Calculated properties

As measured, unstrained Se (P3121) has an electron mobility of 2 cm²/(V s) (293 K). As measured, unstrained Se (metallic, P3121) has a hole mobility of 5 cm²/(V s). With PBEsol on HSE06 bands + SOC, we obtain for trigonal selenium [P3121] (under +3.38% shear between [0001] and [1-100]) an isotropically averaged electron mobility μe at 300 K of 302.8 cm2/V·s and a μp at 300 K (isotropic average) of 98.08 cm2/V·s.

Calculations on InN4ScY2 [Cmmm] with PBEsol on HSE06 bands + SOC (remark: doubtful) yield an isotropically averaged electron mobility μe at 300 K of 261.4 cm2/V·s, a μe along the stress axis at 300 K of 99.43 cm2/V·s and a mean electron mobility transverse to the applied stress at 300 K of 342.4 cm2/V·s.

Calculations on 1T-hafnium disulphide [P-3m1] with PBEsol on HSE06 bands + SOC yield an isotropically averaged electron mobility μe at 300 K of 29.09 cm2/V·s, an electron mobility (⊥ c, 300 K) of 37.49 cm2/V·s, a 300 K electron mobility along the crystallographic c-axis of 12.30 cm2/V·s, a 300 K electron mobility averaged within the strain plane of 37.49 cm2/V·s, an electron mobility μ⊥ (perpendicular to the strained plane, T = 300 K) of 12.30 cm2/V·s and a μp at 300 K (isotropic average) of 22.04 cm2/V·s.

In the lab, unstrained GaN (zincblende, F-43m) shows a hole mobility of 350 cm²/(V s) (300 K). In the lab, unstrained GaN (β, F-43m) shows an electron mobility of 760 cm²/(V s) (300 K, Hall mobility, relatively pure samples). Calculations on cubic gallium(III) nitride ([111] axis strained uniaxially by +1.5%) with PBEsol on HSE06 bands + SOC yield an isotropically averaged electron mobility μe at 300 K of 2140 cm2/V·s, a μe along the stress axis at 300 K of 2226 cm2/V·s, a mean electron mobility transverse to the applied stress at 300 K of 2097 cm2/V·s, a μp at 300 K (isotropic average) of 110.5 cm2/V·s, a μh along the stress axis at 300 K of 45.21 cm2/V·s and an average hole mobility perpendicular to the stress at 300 K of 143.1 cm2/V·s.

With PBEsol on HSE06 bands + SOC, we obtain for ScAl2N3 [Imm2] an isotropically averaged electron mobility μe at 300 K of 337.1 cm2/V·s and a μp at 300 K (isotropic average) of 26.64 cm2/V·s.

With PBEsol on HSE06 bands + SOC, we obtain for γ-triphosphorus pentanitride [Imm2] ([100] axis strained uniaxially by -2%) (remark: doubtful) an isotropically averaged electron mobility μe at 300 K of 41.03 cm2/V·s, a μe along the stress axis at 300 K of 55.03 cm2/V·s, a mean electron mobility transverse to the applied stress at 300 K of 34.02 cm2/V·s, a μp at 300 K (isotropic average) of 35.74 cm2/V·s and an average hole mobility perpendicular to the stress at 300 K of 44.77 cm2/V·s.

With PBEsol on HSE06 bands + SOC, we obtain for zinc-blende MgSe [F-43m] (+3.6% shear strain between [001] and [110]) an isotropically averaged electron mobility μe at 300 K of 316.0 cm2/V·s and a μp at 300 K (isotropic average) of 25.46 cm2/V·s.

Calculations on ordered Ge0.125Si0.875 [Cm] with PBEsol on HSE06 bands + SOC yield an isotropically averaged electron mobility μe at 300 K of 1365 cm2/V·s and a μp at 300 K (isotropic average) of 824.7 cm2/V·s.

With PBEsol on HSE06 bands + SOC, we obtain for ordered In0.5Ga0.5N [P3m1] ([0001] axis strained uniaxially by -2%) an isotropically averaged electron mobility μe at 300 K of 1698 cm2/V·s, a μe along the stress axis at 300 K of 1726 cm2/V·s, a mean electron mobility transverse to the applied stress at 300 K of 1684 cm2/V·s, a μp at 300 K (isotropic average) of 47.44 cm2/V·s, a μh along the stress axis at 300 K of 33.23 cm2/V·s and an average hole mobility perpendicular to the stress at 300 K of 54.55 cm2/V·s.

With PBEsol on HSE06 bands + SOC, we obtain for half-Heusler NbRhSn ([111] axis strained uniaxially by +1.5%) an isotropically averaged electron mobility μe at 300 K of 687.7 cm2/V·s, a μe along the stress axis at 300 K of 717.7 cm2/V·s and a mean electron mobility transverse to the applied stress at 300 K of 672.8 cm2/V·s.

With PBEsol on HSE06 bands + SOC, we obtain for hexagonal molybdenum ditelluride (remark: doubtful) an isotropically averaged electron mobility μe at 300 K of 147.8 cm2/V·s, an electron mobility (⊥ c, 300 K) of 143.5 cm2/V·s, a 300 K electron mobility along the crystallographic c-axis of 156.4 cm2/V·s, a 300 K electron mobility averaged within the strain plane of 143.5 cm2/V·s and an electron mobility μ⊥ (perpendicular to the strained plane, T = 300 K) of 156.4 cm2/V·s.

With PBEsol on HSE06 bands + SOC, we obtain for CdInPSe [R3m] ([0001] axis strained uniaxially by -1.5%) an isotropically averaged electron mobility μe at 300 K of 1885 cm2/V·s, a μe along the stress axis at 300 K of 1695 cm2/V·s, a mean electron mobility transverse to the applied stress at 300 K of 1980 cm2/V·s, a μp at 300 K (isotropic average) of 96.12 cm2/V·s, a μh along the stress axis at 300 K of 159.1 cm2/V·s and an average hole mobility perpendicular to the stress at 300 K of 64.65 cm2/V·s.

Calculations on tellurium disulfide [C2] (at 4 GPa) with PBEsol on HSE06 bands + SOC yield an isotropically averaged electron mobility μe at 300 K of 275.1 cm2/V·s and a μp at 300 K (isotropic average) of 190.3 cm2/V·s.

Calculations on AlKSi [P-6m2] with PBEsol on HSE06 bands + SOC yield an isotropically averaged electron mobility μe at 300 K of 221.3 cm2/V·s, an electron mobility (⊥ c, 300 K) of 276.1 cm2/V·s, a 300 K electron mobility along the crystallographic c-axis of 111.6 cm2/V·s, a μp at 300 K (isotropic average) of 154.6 cm2/V·s, a hole mobility perpendicular to the c axis at 300 K of 203.7 cm2/V·s and a hole mobility parallel to c at T = 300 K of 56.34 cm2/V·s.

Measurements on Ga0.25Al0.75N (alloy, P63mc) find an electron mobility of 26 cm²/(V s) (film, doped, 5.6e+18 carriers per cm³, 295 K, Hall mobility, Hall effect). Calculations on ordered Ga0.25Al0.75N [R-3m] (under biaxial strain of -2% in the (0001) plane) with PBEsol on HSE06 bands + SOC yield an isotropically averaged electron mobility μe at 300 K of 471.7 cm2/V·s, a 300 K electron mobility averaged within the strain plane of 451.1 cm2/V·s and an electron mobility μ⊥ (perpendicular to the strained plane, T = 300 K) of 512.8 cm2/V·s.

Measurements on unstrained CdSe (zincblende, F-43m) find a hole mobility of 10 cm²/(V s) (intrinsic). Measurements on unstrained CdSe (β, F-43m) find an electron mobility of 500 cm²/(V s) (single crystal, 300 K, largest measured, nearly pure). With PBEsol on HSE06 bands + SOC, we obtain for zinc-blende cadmium selenide (under biaxial strain of +3% in the (111) plane) an isotropically averaged electron mobility μe at 300 K of 700.9 cm2/V·s, a 300 K electron mobility averaged within the strain plane of 703.3 cm2/V·s, an electron mobility μ⊥ (perpendicular to the strained plane, T = 300 K) of 696.1 cm2/V·s, a μp at 300 K (isotropic average) of 59.66 cm2/V·s, a mean in-plane hole mobility at 300 K (plane of strain) of 34.11 cm2/V·s and an out-of-plane hole mobility at 300 K (normal to the strain plane) of 110.8 cm2/V·s.